We ran LDA on alpha-tin selenide in Pnma, #62 and found that its bulk modulus B is 38 GPa. In the lab, it shows a bulk modulus of 39.8 GPa (GeS-type orthorhombic (Phase I), powder, 300 K, EOS fit to synchrotron XRD P-V data).